Simulation summary

As measured, YPt3 (Pm-3m) has a volume of 16.93 Å³/atom (diffraction). L12 YPt3 was studied in GGA-PBEsol, where its volume per atom equals 16.8 Å3/atom.